Calculated properties

orthorhombic strontium tin oxide (Sr3Sn2O7) (space group Cmmm); MACE-MPA-0 (machine-learned potential) (remark: doubtful: it relaxed to a cell whose proportions differ from the given one's by over 8%); lowest zone-centre optic mode frequency (negative when imaginary) -53.70 cm-1
trigonal HgIO6Y (space group P312); MACE-MPA-0 (machine-learned potential) (remark: without LO-TO splitting); top zone-centre optical mode 656 cm-1
rhombohedral Br6GeK2Pb (space group R3), at p = 6 GPa; PBEsol+D3; computed smallest direct gap 2.628 eV
tetragonal niobium chromium nitride (NbCrN) (space group P4/nmm); HISS; lowest zone-centre optic mode frequency (negative when imaginary) 152.5 cm-1
triclinic Cd4Hg2S4SeTe (space group P1), +4.5% biaxial (001) strain at constant perpendicular cell length; Stillinger-Weber (force field); energy difference ΔE with respect to the unstrained lattice 43.64 meV/atom; half-trace of the in-plane stress tensor (compression negative) 5.360 GPa
SrBe2P2 (space group P-3m1); GGA-PBEsol (remark: doubtful); average high-frequency dielectric constant 10.20; long-wavelength index of refraction (isotropic average) 3.194
theta-Al2O3, at p = 6 GPa; PET-OMAD-S (machine-learned potential); volume per atom 9.1 Å³/atom; vs lab value: Al2O3 (C2/m) at ambient pressure: volume 9.37 Å³/atom (diffraction)
cubic magnesium yttrium nitride (MgY3N) (space group Pm-3m); DFT-LDA; mean density of states in a window of roughly ±0.2 eV centred on EF 1.011 states/eV per atom
orthorhombic intermetallic Ba2Ag2Al (space group Immm), with the lattice vectors of Sr2Ag2Al; HSE; lowest zone-centre optic mode frequency (negative when imaginary) 69.14 cm-1
cubic perovskite FeO3Sr (space group Pm-3m), +1.5% (110) biaxial strain; r2SCAN+rVV10; total magnetic moment per atom 0.79 μB per atom; vs lab value: unstrained FeO3Sr (Pm-3m): saturation moment per atom 0.7 μB (in a saturating field, 4 K, pulsed-field magnetization along [111])
monoclinic Cd2Se3TeZn2 (space group Cm); PET-OMAD-S (machine-learned potential); lowest zone-centre optic mode frequency (negative when imaginary) 37.96 cm-1
cubic intermetallic TiFeCoIn (space group F-43m); DFT-LDA; volume per atom 12.9 Å³/atom